First-principles data

C54 TiSi2 [Fddd], (001) surface, 10.6 Å film; GGA-PBEsol; DOS within ~0.2 eV of EF 0.560 states/eV per atom
γ-indium monoselenide [No. 160], 2D slab, 1L; r²SCAN+D3(BJ); avg. NN distance rNN 2.645 Å; vertical distance between the top and bottom atoms 5.334 Å; cell length a 4.016 Å
PbHgTe2 [No. 160], 2D slab, 1L; PBE+D3(BJ); EA 4.67 eV
MgSnBr6, 2D slab; HSE; VBM depth below vacuum 8.21 eV
ordered InP0.25As0.75 [No. 160], neutral phosphorus vacancy, calculated in a cell of 32 atoms; GGA-PBEsol; average outward relaxation of the first-neighbor shell around the defect -0.147 Å; largest displacement of a host atom 0.600 Å
Cu3Sn, (0001) thin film, about 8 Å thick, with iridium in place of the outermost tin; HSEsol; workfunction 5.21 eV
B20 manganese monosilicide, (001) slab, slab thickness = 4.4 Å; LDA; surface energy σ 2.74 J/m2
Y4In3Cu [No. 229]; TPSS (remark: doubtful: it includes the strain energy of another functional's geometry); mixing enthalpy with respect to Pm-3m YCu and Pm-3m YIn 34.45 meV per atom
TaB (tantalum monoboride) [No. 225], (001) slab, slab thickness = 13.8 Å; GGA-PBE; avg. NN distance rNN 2.261 Å; slab thickness between the outermost nuclei 11.77 Å; shortest interatomic distance 2.209 Å
NbMoN2 [Pmm2], W substituting for Nb, 1 in 8; RPBE (remark: doubtful: it includes the strain energy of another functional's geometry); substitution energy 2.11 eV
CoNi2Si6 [No. 164]; LDA (remark: doubtful: it includes the strain energy of another functional's geometry); heat of formation -0.44 eV per atom
GaAl3O6 [R3], Pb substituting for Ga, 1 in 4; mBJ; calculated largest energy gap near the Fermi level 2.700 eV; calculated highest occupied to lowest unoccupied eigenvalue gap 0.780 eV [experiment: GaAl3O6 (alloy, R-3c): band gap 7.88 eV (film, XPS energy-loss onset)]
ScAsSe2Te [No. 160], 2D slab, 3 layers thick; PBE+D3(BJ) (remark: doubtful); workfunction 6.35 eV
Ti2Pd3 [No. 63], (001) slab, slab thickness = 9.3 Å; MACE-MPA-0 (machine-learned potential); surface energy σ 1.43 J/m2
ordered W0.5Mo0.5N [No. 44], (100) slab, slab thickness = 5.7 Å; GGA-PBE; avg. NN distance rNN 2.093 Å; slab thickness between the outermost nuclei 4.150 Å; shortest interatomic distance 2.057 Å
BiSbTe3 [No. 11]; PBE+D3(BJ); cell volume per atom 32.6 Å³ per atom
TaNbN [No. 156], neutral hydrogen in an interstitial position, 27-atom cell, μi = μi(pure element); RPBE (remark: doubtful: it includes the strain energy of another functional's geometry); formation energy E_f 0.28 eV
1T-tin diselenide, 2D slab, 3 layers thick; PBE+D3(BJ); energy of cleavage 0.38 J/m2
Pd3In [No. 221], (111) slab, slab thickness = 6.8 Å; PET-MAD-S 1.6 (machine-learned potential); surface energy σ 1.30 J/m2
ordered Ti0.5Zr0.5O2 [No. 125]; GGA-PBE (remark: doubtful); direction-averaged hole mass mh (harmonic mean) 2.815 m0
Ti2NbMoN4 [No. 156], neutral antisite niobium on the titanium sublattice (site 1 of 2), 32-atom cell, μi = μi(pure element); PET-OMat-S (machine-learned potential); formation energy E_f 0.77 eV
MgGeN2 (magnesium germanium nitride) [No. 156], (11-20) slab, slab thickness = 9.6 Å; GGA-PBEsol; VBM depth below vacuum 4.86 eV
α-lithium oxide, (111) slab, slab thickness = 10.7 Å; GGA-PBE; VBM depth below vacuum 3.94 eV
Hg6ZnSeTe6 [No. 160]; GGA-PBE; heat of formation -0.20 eV per atom
Bi3SbTe6 [No. 8], 2D slab, 1L; LDA; EA 4.54 eV
HfZrW4 [F-43m], neutral W vacancy, 24-atom cell; r²SCAN; DOS within ~0.4 eV of EF 0.684 states/eV per atom
Al6PSb3As2 [No. 6]; mBJ; direction-averaged hole mass mh (harmonic mean) 0.276 m0
BaZnO2 (barium zincate) [No. 152], (10-10) slab, slab thickness = 11.9 Å; vdW-DF-C09 (remark: doubtful: it includes the strain energy of another functional's geometry); surface energy σ 1.28 J/m2
rock-salt ScN [Fm-3m], (001) surface, 11.3 Å film; GGA-PBE; EA 3.52 eV
CoB (cobalt monoboride) [No. 62], (100) slab, slab thickness = 5.2 Å; GGA-PBE; surface energy σ 2.98 J/m2
ordered Sn0.25Si0.75 [No. 12], (100) slab, 13.2-Å-thick slab passivated with hydrogen; GGA-PBEsol; calculated direct band gap 0.832 eV
ZrS2, neutral S vacancy in a sheet, under -0.75% of biaxial strain in its plane, 36-atom cell; GGA-PBEsol (remark: doubtful); total spin magnetic moment of the cell 0.474 μ_B; highest spin moment of any atom 0.022 μ_B